{"compound": "Hg2Ga2SSe3", "space_group": "P3m1", "method": "PBE+D3(BJ)", "volumetric mass density [g/cm³]": 6.896, "mean nearest-neighbor separation [Å]": 2.566, "cell parameter a [Å]": 3.644, "length of lattice vector c [Å]": 16.95, "⟨dNN⟩ (Hg site, 4-fold coordination) [Å]": 2.760}
{"compound": "CdSnO3", "space_group": "Pnma", "method": "DFT-PBEsol", "volumetric mass density [g/cm³]": 7.598, "mean nearest-neighbor separation [Å]": 2.109, "cell parameter a [Å]": 5.609, "unit-cell parameter b [Å]": 7.927, "length of lattice vector c [Å]": 5.488, "minimum Sn–neighbor distance d_min [Å]": 2.063, "measured": "density = 7.615 g/cm³ (perovskite type, X-ray cell volume), a = 5.575, b = 7.871, c = 5.459 Å (powder, on the paper's own axes)"}
{"compound": "Y3AlN4", "space_group": "P-43m, cubic", "method": "DFT-PBE", "volumetric mass density [g/cm³]": 4.484, "mean nearest-neighbor separation [Å]": 2.094, "cell parameter a [Å]": 5.059, "⟨dNN⟩ (Al site, 4-fold coordination) [Å]": 1.992}
{"compound": "Zn2SeTe", "space_group": "P-4m2, tetragonal", "method": "DFT-PBE", "volumetric mass density [g/cm³]": 5.296, "mean nearest-neighbor separation [Å]": 2.550, "cell parameter a [Å]": 4.221, "length of lattice vector c [Å]": 5.937, "⟨dNN⟩ (Zn site, 4-fold coordination) [Å]": 2.582}
{"compound": "InGa2AlS6", "space_group": "R3, rhombohedral", "method": "DFT-PBEsol", "volumetric mass density [g/cm³]": 4.215, "mean nearest-neighbor separation [Å]": 2.399, "cell parameter a [Å]": 6.210, "length of lattice vector c [Å]": 16.76, "mean first-shell distance ⟨R⟩ for the S site [Å]": 2.459}
{"compound": "KVOS", "space_group": "Pmm2", "method": "DFT-PBEsol", "volumetric mass density [g/cm³]": 2.783, "mean nearest-neighbor separation [Å]": 2.159, "cell parameter a [Å]": 3.382, "unit-cell parameter b [Å]": 4.095, "length of lattice vector c [Å]": 5.952, "⟨dNN⟩ (S site, 2-fold coordination) [Å]": 2.285}
{"compound": "L10 CoPd", "method": "DFT-PBE", "volumetric mass density [g/cm³]": 10.33, "mean nearest-neighbor separation [Å]": 2.656}
{"compound": "Al3P2Sb", "space_group": "P3m1, trigonal", "method": "DFT-PBEsol", "volumetric mass density [g/cm³]": 3.164, "mean nearest-neighbor separation [Å]": 2.414, "cell parameter a [Å]": 4.021, "length of lattice vector c [Å]": 9.917, "⟨dNN⟩ (Al site, 4-fold coordination) [Å]": 2.473}
{"compound": "VFe", "space_group": "Cmmm, orthorhombic", "method": "DFT-PBEsol", "volumetric mass density [g/cm³]": 7.635, "mean nearest-neighbor separation [Å]": 2.462, "cell parameter a [Å]": 2.928, "unit-cell parameter b [Å]": 4.006, "length of lattice vector c [Å]": 3.960, "⟨dNN⟩ (V site, 14-fold coordination) [Å]": 2.635}
{"compound": "ZrNbC2", "space_group": "P-6m2, hexagonal", "method": "DFT-PBE", "volumetric mass density [g/cm³]": 6.884, "mean nearest-neighbor separation [Å]": 2.309, "cell parameter a [Å]": 3.158, "length of lattice vector c [Å]": 5.815, "⟨dNN⟩ (Zr site, 6-fold coordination) [Å]": 2.380}
{"compound": "Cr2WMoS8", "space_group": "P3m1", "method": "PBE+D3(BJ)", "remark": "doubtful", "volumetric mass density [g/cm³]": 5.377, "mean nearest-neighbor separation [Å]": 2.345, "cell parameter a [Å]": 3.090, "length of lattice vector c [Å]": 23.91, "⟨dNN⟩ (Cr site, 6-fold coordination) [Å]": 2.299}
{"compound": "Sc2InGaS6", "space_group": "R3, rhombohedral", "method": "DFT-PBEsol", "volumetric mass density [g/cm³]": 3.815, "mean nearest-neighbor separation [Å]": 2.482, "cell parameter a [Å]": 6.391, "length of lattice vector c [Å]": 17.23, "⟨dNN⟩ (S site, 4-fold coordination) [Å]": 2.557}
{"compound": "In2PSb", "space_group": "P-4m2, tetragonal", "system": "50% unlike-species pairs, P-4m2 ordering", "method": "DFT-PBE", "volumetric mass density [g/cm³]": 5.096, "mean nearest-neighbor separation [Å]": 2.692, "cell parameter a [Å]": 4.455, "length of lattice vector c [Å]": 25.11}
{"compound": "Zn2Cd2SeTe3", "space_group": "R3m", "method": "DFT-PBE", "volumetric mass density [g/cm³]": 5.439, "mean nearest-neighbor separation [Å]": 2.654, "cell parameter a [Å]": 4.448, "length of lattice vector c [Å]": 43.68, "⟨dNN⟩ (Zn site, 4-fold coordination) [Å]": 2.673}
{"compound": "Ru2RhAl3", "space_group": "Pmmm", "method": "DFT-PBE", "volumetric mass density [g/cm³]": 7.901, "mean nearest-neighbor separation [Å]": 2.594, "cell parameter a [Å]": 3.000, "unit-cell parameter b [Å]": 4.247, "length of lattice vector c [Å]": 12.73, "⟨dNN⟩ (Rh site, 8-fold coordination) [Å]": 2.602}
{"compound": "HfTiVN3", "space_group": "C2/m, monoclinic", "method": "DFT-PBE", "volumetric mass density [g/cm³]": 8.700, "mean nearest-neighbor separation [Å]": 2.110, "cell parameter a [Å]": 5.294, "unit-cell parameter b [Å]": 9.236, "length of lattice vector c [Å]": 5.281, "conventional-cell β [degrees]": 109.2}
{"compound": "Ni2ZnPb", "space_group": "Fm-3m", "method": "DFT-PBEsol", "volumetric mass density [g/cm³]": 11.43, "mean nearest-neighbor separation [Å]": 2.640, "cell parameter a [Å]": 6.096, "⟨dNN⟩ (Pb site, 8-fold coordination) [Å]": 2.640}
{"compound": "Hf3ZrS8", "space_group": "Pmm2, orthorhombic", "method": "DFT-PBEsol", "volumetric mass density [g/cm³]": 6.189, "mean nearest-neighbor separation [Å]": 2.514, "cell parameter a [Å]": 4.340, "unit-cell parameter b [Å]": 8.666, "length of lattice vector c [Å]": 6.300, "⟨dNN⟩ (S site, 2-fold coordination) [Å]": 2.517}
{"compound": "pyrochlore Sb2Mn2O7", "method": "DFT-PBEsol", "remark": "not the ground state", "volumetric mass density [g/cm³]": 6.283, "mean nearest-neighbor separation [Å]": 1.974, "cell parameter a [Å]": 9.946, "⟨dNN⟩ (Sb site, 2-fold coordination) [Å]": 2.153, "measured": "a = 10.12 Å (X-ray powder diffraction)"}
{"compound": "GeSc2S2Te2", "space_group": "Imm2, orthorhombic", "method": "DFT-PBE", "volumetric mass density [g/cm³]": 4.135, "mean nearest-neighbor separation [Å]": 2.562, "cell parameter a [Å]": 5.371, "unit-cell parameter b [Å]": 5.696, "length of lattice vector c [Å]": 12.65, "mean first-shell distance ⟨R⟩ for the Sc site [Å]": 2.785}
{"compound": "Cd5ZnO6", "space_group": "P-6m2", "method": "DFT-r2SCAN", "volumetric mass density [g/cm³]": 6.712, "mean nearest-neighbor separation [Å]": 2.197, "cell parameter a [Å]": 3.840, "length of lattice vector c [Å]": 14.01, "⟨dNN⟩ (Cd site, 5-fold coordination) [Å]": 2.281}
{"compound": "CdHg3Te4", "space_group": "P-4m2", "method": "DFT-PBEsol", "volumetric mass density [g/cm³]": 7.356, "mean nearest-neighbor separation [Å]": 2.819, "cell parameter a [Å]": 4.621, "length of lattice vector c [Å]": 12.94, "⟨dNN⟩ (Hg site, 4-fold coordination) [Å]": 2.823}
{"compound": "MnZnTe2", "space_group": "R3m, rhombohedral", "method": "DFT-PBEsol", "remark": "not the ground state", "volumetric mass density [g/cm³]": 5.345, "mean nearest-neighbor separation [Å]": 2.651, "cell parameter a [Å]": 4.350, "length of lattice vector c [Å]": 21.36, "⟨dNN⟩ (Zn site, 4-fold coordination) [Å]": 2.649}
{"compound": "Li5HfNAs2", "space_group": "P4/mmm, tetragonal", "method": "DFT-PBEsol", "volumetric mass density [g/cm³]": 4.758, "mean nearest-neighbor separation [Å]": 2.232, "cell parameter a [Å]": 5.579, "length of lattice vector c [Å]": 4.227, "⟨dNN⟩ (Hf site, 2-fold coordination) [Å]": 2.113}
{"compound": "Mn3Ge", "space_group": "Pm-3n, cubic", "system": "under uniaxial strain of -1% in the [001] direction", "method": "DFT-PBEsol", "volumetric mass density [g/cm³]": 8.859, "mean nearest-neighbor separation [Å]": 2.291, "shortest bond length from Mn to its first coordination sphere [Å]": 2.213, "longest Mn–X distance (X = first-shell neighbor) [Å]": 2.742, "mean transverse normal strain [%]": 0.324}
{"compound": "Mg2FeVO6", "space_group": "P4/mmm, tetragonal", "method": "DFT-PBEsol", "volumetric mass density [g/cm³]": 4.117, "mean nearest-neighbor separation [Å]": 1.965, "cell parameter a [Å]": 3.713, "length of lattice vector c [Å]": 7.356, "⟨dNN⟩ (Mg site, 12-fold coordination) [Å]": 2.626}
{"compound": "ZrTaC2", "space_group": "Imma, orthorhombic", "method": "DFT-PBEsol", "volumetric mass density [g/cm³]": 10.48, "mean nearest-neighbor separation [Å]": 2.251, "cell parameter a [Å]": 6.418, "unit-cell parameter b [Å]": 9.099, "length of lattice vector c [Å]": 6.428}
{"compound": "Ca4ZnO5", "space_group": "I4/m, tetragonal", "method": "DFT-PBE", "volumetric mass density [g/cm³]": 3.796, "mean nearest-neighbor separation [Å]": 2.309, "cell parameter a [Å]": 7.476, "length of lattice vector c [Å]": 4.785, "⟨dNN⟩ (Ca site, 6-fold coordination) [Å]": 2.388}
{"compound": "SnSiC2", "space_group": "P-4m2, tetragonal", "method": "DFT-PBEsol", "volumetric mass density [g/cm³]": 5.510, "mean nearest-neighbor separation [Å]": 1.981, "cell parameter a [Å]": 3.303, "length of lattice vector c [Å]": 4.717, "⟨dNN⟩ (Sn site, 4-fold coordination) [Å]": 2.144}
{"compound": "manganese disulfide (MnS2)", "space_group": "Pa-3, cubic", "method": "DFT-PBEsol", "volumetric mass density [g/cm³]": 4.891, "mean nearest-neighbor separation [Å]": 2.262, "cell parameter a [Å]": 5.448, "⟨dNN⟩ (Mn site, 6-fold coordination) [Å]": 2.268, "measured": "MnS2 (pyrite, Pa-3): density = 3.4816 g/cm³ (301 K, X-ray diffraction)"}
{"compound": "BaFe2ZrO6", "space_group": "P4/mmm, tetragonal", "method": "DFT-r2SCAN", "volumetric mass density [g/cm³]": 6.367, "mean nearest-neighbor separation [Å]": 2.051, "cell parameter a [Å]": 3.867, "length of lattice vector c [Å]": 7.608, "⟨dNN⟩ (Zr site, 12-fold coordination) [Å]": 2.563}
{"compound": "2H-cadmium iodide", "method": "PBE+D3(BJ)", "volumetric mass density [g/cm³]": 5.724, "mean nearest-neighbor separation [Å]": 3.001, "cell parameter a [Å]": 4.244, "length of lattice vector c [Å]": 6.810, "minimum Cd–neighbor distance d_min [Å]": 3.001, "measured": "density = 5.67 g/cm³ (α (C6)), a = 4.24, c = 6.855 Å"}